Computed values

When SnSi2O6 in C2 is calculated with GGA-PBE, the a-axis length is 9.362 Å, the b lattice parameter is 4.962 Å, the unit-cell parameter c is 5.760 Å, the crystal density is 3.362 g cm⁻³, the mean nearest-neighbour (NN) spacing is 1.668 Å and the lattice angle β of the conventional cell is 90.73 degrees.
When 2H-ScCuO₂ in P6₃/mmc (+0.8% (0001) biaxial strain) is calculated with GGA-PBE, the a-axis length is 3.275 Å, the unit-cell parameter c is 11.41 Å, the crystal density is 4.400 g cm⁻³, the mean nearest-neighbour (NN) spacing is 1.918 Å, the minimum first-shell distance around Sc is 2.144 Å and the largest Sc–ligand distance in the first coordination shell is 2.144 Å. As measured, unstrained ScCuO2 (P63/mmc) has a = 3.216, c = 11.409 Å (11 K, diffraction).
We ran r²SCAN on SrGa2Se4 in Cccm and found that its a-axis length is 6.290 Å, its b lattice parameter is 10.98 Å, its unit-cell parameter c is 11.04 Å, its crystal density is 4.731 g cm⁻³ and its mean nearest-neighbour (NN) spacing is 2.530 Å.
We ran r²SCAN on SnSb₂Se₂Te₂ in R3̄m (-1.6% (0001) biaxial strain) and found that its a-axis length is 4.189 Å, its unit-cell parameter c is 39.11 Å, its crystal density is 6.498 g cm⁻³, its mean nearest-neighbour (NN) spacing is 2.957 Å, its minimum first-shell distance around Sb is 2.985 Å and its largest Sb–ligand distance in the first coordination shell is 3.223 Å.
When Na₄CuPdF₈ in P1̄ is calculated with r²SCAN, the a-axis length is 3.289 Å, the b lattice parameter is 5.743 Å, the unit-cell parameter c is 9.311 Å, the crystal density is 3.920 g cm⁻³, the mean nearest-neighbour (NN) spacing is 2.031 Å and the minimum first-shell distance around F is 1.895 Å.
When Fe₅Rh₄Co in P4/m is calculated with GGA-PBE, the a-axis length is 6.644 Å, the unit-cell parameter c is 2.989 Å, the crystal density is 9.438 g cm⁻³ and the mean nearest-neighbour (NN) spacing is 2.543 Å.
We ran GGA-PBEsol on La₂ScAlO₆ in I4/m and found that its a-axis length is 5.494 Å, its unit-cell parameter c is 7.852 Å, its crystal density is 6.246 g cm⁻³, its mean nearest-neighbour (NN) spacing is 2.030 Å, its minimum first-shell distance around Al is 1.884 Å and its largest Al–ligand distance in the first coordination shell is 1.916 Å.
When Ti₅CN₄ in I4/m is calculated with r²SCAN, the a-axis length is 6.739 Å, the unit-cell parameter c is 4.250 Å, the crystal density is 5.290 g cm⁻³, the mean nearest-neighbour (NN) spacing is 2.108 Å, the minimum first-shell distance around Ti is 2.102 Å and the largest Ti–ligand distance in the first coordination shell is 2.163 Å.